Computed values

We ran PBEsol on a neutral oxygen self-interstitial in ordered Hf0.5Ti0.5O2 (Pmc21) (24-atom cell, chemical potentials of the pure elements) and found that its formation enthalpy is 0.57 eV.

We ran r2SCAN on a neutral iridium-site vacancy in IrCo2 (Immm) (24-atom supercell at +4.5% equibiaxial strain parallel to (010), Co-rich growth conditions) (remark: doubtful: it includes the strain energy of another functional's geometry) and found that its formation enthalpy is 1.87 eV.

When CaFe2As2 (Fmmm) is calculated with BLYP (remark: doubtful), the mean density of states in a window of roughly ±0.4 eV centred on E_F is 0.667 states/eV per atom.

When a two-dimensional structure of VCrCl6 is calculated with PBEsol, the E_vac − E_F is 5.82 eV.

When MoSeTe (Pmn21) is calculated with HSEsol, the computed electronic band gap is 0.18 eV.

We ran HSE06@PBE on Ga7P6As (Cm) and found that its computed largest gap near E_F is 2.118 eV and its computed E_LUMO − E_HOMO is 2.118 eV.

We ran r2SCAN on the (110) surface of CoFe (Pm-3m) (5.9 Å film) (remark: doubtful: it includes the strain energy of another functional's geometry) and found that its surface formation energy is 2.70 J m-2.

We ran LDA on a two-dimensional structure of Hf2ZrSe5Te (Cm) (1-layer) and found that its computed electronic band gap is 0.00 eV.

We ran PBE+D3 on a (11-20)-oriented InBPSb surface (P3m1) (t_film = 7.9 Å) and found that its conduction band minimum below the vacuum level is 3.92 eV.

When a (11-20)-oriented HgZnSeTe surface (R3m) (t_film = 6.6 Å) is calculated with HSE06, the computed electronic band gap is 1.86 eV.

When a two-dimensional structure of PbBr2 (Cmce) (2-layer stack) is calculated with HSE06@PBE, the E_vac − E_VBM is 7.49 eV.

When ordered Hf0.5Zr0.5Cl4 (P2) is calculated with HSE03 (remark: doubtful: it includes the strain energy of another functional's geometry), the mixing energy relative to HfCl4 and ZrCl4 in the P2/c structure is -0.126 meV atom⁻¹.

We ran r2SCAN on Pt6GeGaSi (P-6) and found that its formation energy is -0.52 eV/atom.

We ran PBE on a neutral nitrogen-site vacancy in HfNbCN (P3m1) (calculated in a cell of 36 atoms) and found that its mean density of states in a window of roughly ±0.4 eV centred on E_F is 0.235 states/eV per atom.

We ran PBEsol on a mercury atom occupying a cadmium lattice site (site 2 of 2) in MgCd2S3 (P63mc) (1 of 12 replaced) (remark: doubtful: it includes the strain energy of another functional's geometry) and found that its substitutional energy is 0.76 eV.

When CoCu (P-6m2) is calculated with PBE, the net spin moment is 0.79 μ_B/atom.

We ran r2SCAN on LiAgTa2Te6 (C2/m) and found that its mean density of states in a window of roughly ±0.4 eV centred on E_F is 0.188 states/eV per atom.

We ran PBE on a (101)-oriented Bi2O2Se surface (I4/mmm) (t_film = 7.5 Å) and found that its mean NN distance is 2.326 Å, its film thickness measured between the outermost atomic centers is 5.867 Å and its minimum interatomic distance is 2.170 Å.

We ran PBE on ZrTi5N6 (C2/m) and found that its a-axis length is 15.83 Å, its lattice parameter b is 3.051 Å and its lattice parameter c is 5.284 Å.

When a vanadium atom occupying a silicon lattice site (site 1 of 2) in ZrSi5N8 (I-4) (1 of 10 replaced) is calculated with mBJ, the computed E_LUMO − E_HOMO is 1.186 eV.

When a (010)-oriented TiNbO4 surface (Cmmm) (t_film = 10.2 Å) is calculated with vdW-DF-C09, the mean density of states in a window of roughly ±0.2 eV centred on E_F is 0.575 states/eV per atom.

We ran rSCAN on a (11-20)-oriented slab of Ti (approximately 9 Å thick, with Ta on the outermost Ti sites) and found that its E_vac − E_F is 3.85 eV.

When a (10-10)-oriented w-AlN surface (t_film = 5.4 Å) is calculated with PET-MAD-S 1.6 (machine-learned potential), the surface formation energy is 2.22 J m-2.

When a neutral lithium interstitial in AlBP2 (R3m) (28-atom cell, chemical potentials of the pure elements) is calculated with PBE+D3(BJ) (remark: doubtful: it includes the strain energy of another functional's geometry), the formation enthalpy is 0.44 eV.

When a neutral silver-site vacancy in Ta3Ag (Pm-3n) (32-atom host supercell, Ag-rich regime) is calculated with PET-MAD-S 1.6 (machine-learned potential), the formation enthalpy is 2.34 eV.

We ran LDA on a tin atom occupying an aluminum lattice site (next to 8 Al and 4 Cu) in Cu2Al5 (P-1) (1 of 25 replaced) and found that its substitutional energy is 1.02 eV.

When a neutral hydrogen interstitial in Si (I41/amd) (+1% biaxial strain in the (001) plane, 32-atom supercell) is calculated with PBE, the computed largest gap near E_F is 0.310 eV and the computed E_LUMO − E_HOMO is 0.000 eV. Experiment gives undoped Si (diamond cubic, Fd-3m) a band gap of 1.12 eV (300 K, absorptance spectroscopy with Tauc analysis).

We ran r2SCAN+rVV10 on ZrSnTe4 (P-3m1) and found that its mean density of states in a window of roughly ±0.4 eV centred on E_F is 0.335 states/eV per atom.

We ran r2SCAN on Mg6CdHgF16 (C2/m) and found that its ρ is 4.411 g/cm3, its mean NN distance is 1.997 Å, its a-axis length is 9.400 Å, its lattice parameter b is 6.242 Å, its lattice parameter c is 10.81 Å and its conventional unit-cell parameter β is 115.2 deg.

We ran PBEsol on a neutral hydrogen interstitial in MgHfTa2O8 (P2) (24-atom cell, chemical potentials of the pure elements) (remark: doubtful: it includes the strain energy of another functional's geometry) and found that its formation enthalpy is 1.45 eV.

We ran SCAN on a manganese atom occupying an aluminum lattice site in Cr3Si-type Mo3Al (doped with 25% manganese) and found that its mean density of states in a window of roughly ±0.4 eV centred on E_F is 0.514 states/eV per atom, its spin polarization near E_F is 13.68 %, its total spin magnetic moment of the cell is 3.998 μB and its largest local magnetic moment (spin contribution) is 3.448 μB.

When PtPdSi2 (Pmn21) is calculated with LDA, the a-axis length is 3.527 Å, the lattice parameter b is 5.541 Å and the lattice parameter c is 5.955 Å.